AgLi₄F₅ in R-3m
functional: HSE06 hybrid DFT
calculated minimum direct band gap: 5.09 eV

AgSbO3 in Fd-3m
functional: r2SCAN meta-GGA
calculated minimum direct band gap: 0.95 eV
measured: optical gap 2.3 eV (at room temperature, by spectroscopic ellipsometry, on a polished pressed pellet)

ZnPrCsTe₃ in Cmcm
functional: HSE06 hybrid DFT
remark: 4f levels left out
calculated minimum direct band gap: 2.07 eV
measured: band gap 2.12 eV (orthorhombic, approximate)

NaAg(CO3)2 in I4/mmm
functional: HSE06 hybrid DFT
calculated minimum direct band gap: 2.14 eV

Zr3Ir3Bi2Sb in Imm2
functional: HSE06 hybrid DFT
calculated minimum direct band gap: 1.46 eV

MgCl₂ in R-3m, ISPIN = 1
functional: DFT (PBE)
calculated minimum direct band gap: 5.70 eV

AgAl2I7 in Fdd2, no spin
functional: DFT (PBE)
calculated minimum direct band gap: 3.24 eV

FeSi-type RuGe
functional: HSE06 hybrid DFT
calculated minimum direct band gap: 0.70 eV
measured: band gap 0.15 eV (B20 cubic, ceramic, electrical resistivity)